First-principles data

| formula | symmetry | system | method | remark | V/N [Å³/atom] | lab value |
|---|---|---|---|---|---|---|
| WCr2B3 | Amm2 | -2% biaxial strain in the (001) plane | DFT-PBEsol | - | 8.7 | - |
| Li2AgHF2 | P-3m1 | -0.75% biaxial strain in the (0001) plane | DFT-PBEsol | - | 9.9 | - |
| rhombohedral ordered Ga$_{1.5}$Al$_{0.5}$O$_{3}$ | R3, no. 146 | - | GFN1-xTB (tight binding) | - | 10.3 | - |
| orthorhombic ruthenium cobalt nickel silicide (RuCo$_{2}$NiSi$_{8}$) | Cmmm, no. 65 | - | GFN1-xTB (tight binding) | doubtful: it relaxed to a cell whose proportions differ from the given one's by over 8% | 14.8 | - |
| In3P2As | P3m1 | - | PBE+D3(BJ) | - | 26.7 | - |
| orthorhombic Y-Fe-Ni compound Y$_{2}$Fe$_{5}$Ni$_{5}$ | Amm2, no. 38 | - | MACE-MPA-0 (machine-learned potential) | - | 14.3 | - |
| CuBiS2 | P3m1 | at 4 GPa | DFT-PBE | - | 22.5 | CuBiS2 (Pnma) at ambient pressure: volume 21.81 Å³/atom (diffraction) |
| rhombohedral ordered CdS$_{0.2}$Te$_{0.8}$ | R3m, no. 160 | - | PET-MAD-S 1.6 (machine-learned potential) | - | 33.1 | - |
| rhombohedral Ge$_{3}$N$_{2}$ | R-3m, no. 166 | - | PET-MAD-S 1.6 (machine-learned potential) | - | 12.8 | - |
| monoclinic ordered HgS$_{0.25}$Se$_{0.25}$Te$_{0.5}$ | Pm, no. 6 | - | Stillinger-Weber (force field) | - | 29.9 | - |
| trigonal MoReS$_{2}$Se$_{2}$ | P3m1, no. 156 | - | PBE+D3(BJ) | - | 18.2 | - |
| orthorhombic Nb-W compound NbW$_{3}$ | Cmmm, no. 65 | - | DFT-r2SCAN | - | 16.4 | - |